{"compound": "MoLiS₂", "space_group": "R3̄m", "expt.": "MoLiS2 (P-1): volume 15.02 Å³/atom (diffraction)", "method": "PET-OMAD-S (machine-learned potential)", "atomic volume [A^3/atom]": 14.8}